Calculated properties

## ordered Cd0.5Hg0.5S in R3m, no. 160, at 6 GPa
hybrid DFT (HSE06) results
average volume per atom: 23.7 Å^3/atom

## Mn2CoAl in F-43m, +1.5% biaxial strain in the (110) plane
PET-OMat-S+D3(BJ) (machine-learned potential) results
average volume per atom: 11.5 Å^3/atom

## Sr2CuO2Se in P4/mmm
OFR2 results
average volume per atom: 17.4 Å^3/atom

## Cu-In compound CuIn in P63/mmc, no. 194, +3% uniaxial strain along [1-100]
MACE-MPA-0 (machine-learned potential) results
average volume per atom: 19.4 Å^3/atom

## Cu2In in I4/mmm
optB88-vdW results
average volume per atom: 15.3 Å^3/atom

## iron platinum in Pmma, no. 51
EAM (force field) results
average volume per atom: 12.7 Å^3/atom
measured: FePt (P4/mmm): volume = 13.70 Å³/atom (diffraction)

## Al2PAs in Pmc21
DFT (PBEsol) results
average volume per atom: 21.6 Å^3/atom

## germanium oxide in Pbca, no. 61
rigid-ion Morse (force field) results
average volume per atom: 9.7 Å^3/atom
measured: GeO2 (P42/mnm): volume = 9.26 Å³/atom (diffraction)

## PbMg4SeTe4 in I4/mmm, no. 139
SCAN+rVV10 results
average volume per atom: 26.6 Å^3/atom

## ordered MgSe0.5Te0.5 in R-3m, no. 166
DFT (PBEsol) results
average volume per atom: 22.9 Å^3/atom

## Mn-Zn-Ga compound MnZnGa in P4/nmm, no. 129
DFT (PBEsol) results
average volume per atom: 14.2 Å^3/atom

## Pd-Au-Zn compound Pd2AuZn3 in P4/mmm, no. 123
vdW-DF3-opt1 results
average volume per atom: 14.4 Å^3/atom

## cadmium mercury zinc telluride (Cd3HgZn2Te6) in P3m1, no. 156
SCAN+rVV10 results
average volume per atom: 32.1 Å^3/atom

## Ti-Mo-Cu compound TiMo2Cu in F-43m, no. 216
MACE-MPA-0 (machine-learned potential) results
average volume per atom: 15.0 Å^3/atom

## ordered Sn0.25Ge0.75O2 in Immm, no. 71
PET-OMAD-S+D3(BJ) (machine-learned potential) results
average volume per atom: 10.0 Å^3/atom

## Zr2GeSnO8 in I-4, no. 82
DFT (r2SCAN) results
average volume per atom: 11.0 Å^3/atom

## lanthanum gold oxide (LaAuO2) in R-3m, no. 166, +0.5% biaxial strain in the (0001) plane
DFT (r2SCAN) results
average volume per atom: 19.5 Å^3/atom

## wurtzite beryllium sulphide
AM05 results
average volume per atom: 14.3 Å^3/atom

## Zr3ZnPtNiAl3 in P-6, no. 174
DFT (PBEsol) results
average volume per atom: 16.7 Å^3/atom

## Eu-Ti-Ir compound EuTi2Ir2 in I4/mmm, no. 139
DFT (PBEsol) results
average volume per atom: 19.2 Å^3/atom

## Ba2ZnO2Cl2 in C2/m, no. 12
SevenNet-l3i5 (machine-learned potential) results
average volume per atom: 24.6 Å^3/atom

## ordered Si0.5Ge0.5 in P-6m2, no. 187
M06-SX results
average volume per atom: 20.9 Å^3/atom

## magnesium cadmium mercury sulfide (MgCd3Hg2S6) in P3m1, no. 156
hybrid DFT (HSE06) results
average volume per atom: 25.2 Å^3/atom

## TiMoRu3Ir3 in P4mm
rVV10 results
average volume per atom: 14.9 Å^3/atom